DFT results

Crystal	Space group	Case	Method	Result	measured
SrFeNO2	P4/mmm	-	AM05	electronic DOS in a window of about ±0.2 eV centered on the Fermi energy 0.419 states/eV per atom; spin polarisation near the Fermi level -12.52 %; maximum local spin moment 1.957 μB	-
tetragonal Ta2O5	I4/mmm, tetragonal	at 2.5 gigapascals	PBEsol	volume per atom 18.6 Å3/atom	Ta2O5 (Pmmm) at ambient pressure: volume 12.73 Å³/atom (diffraction)
orthorhombic ordered InP0.4As0.6	Imm2, orthorhombic	-	r²SCAN	volume per atom 27.4 Å3/atom	-
AlN	F-43m	+2% uniaxial strain along [001], other dimensions held	r²SCAN	min. optical phonon freq. at Γ (imag. as negative) 641.4 cm⁻¹; direction-averaged optical dielectric constant 4.291; directionally averaged long-wavelength refractive index 2.071; birefringence n_∥ − n_⊥ relative to the optic axis -0.001	unstrained AlN (P63mc): refractive index 2.1; unstrained AlN (zinc blende, F-43m): electronic permittivity 4.2
AgAlTe2	I-42d	-	PET-OMAD-S (machine-learned potential)	elastic stiffness coefficient c44 22.32 GPa; Poisson's ratio (Voigt–Reuss–Hill average) 0.345; polycrystalline longitudinal elastic wave velocity v_l 3.583 km s⁻¹; shear sound speed (polycrystalline) 1.741 km s⁻¹; Debye temperature from elastic constants 187.4 K	-
tetragonal Mg3SeTe2	I-4m2, tetragonal	-	PBEsol	crystallographic density D_x 3.657 g/cm³; average nearest-neighbor distance ⟨d_NN⟩ 2.690 Å; lattice constant a 4.453 Å; Mg-site bond length averaged over the 4 nearest neighbours 2.717 Å	-
monoclinic KBaFe4As4	C2/m, monoclinic	-	PBEsol	net magnetic moment μ 0.17 μ_B/atom	-
tetragonal AgBiO2	P4mm, tetragonal	-	SevenNet-l3i5+D3(BJ) (machine-learned potential)	min. optical phonon freq. at Γ (imag. as negative) 89.55 cm⁻¹	-
GeSiO3	Amm2	-	HSE06@PBE	calculated E_g (direct) 3.990 eV	-
trigonal GeSn2S3Se3	P3m1, trigonal	-	PBE+D3(BJ)	formation enthalpy -0.35 eV atom⁻¹	-
monoclinic GeSi2N4	P2_1/m, monoclinic	+1% equibiaxial strain in (001)	HSE06@PBE	calculated E_g (direct) 5.051 eV	-
open-framework Si (Si24)	Cmcm, orthorhombic	-	PBE	volume per atom 22.1 Å3/atom	Si (Fd-3m): volume 20.02 Å³/atom (diffraction)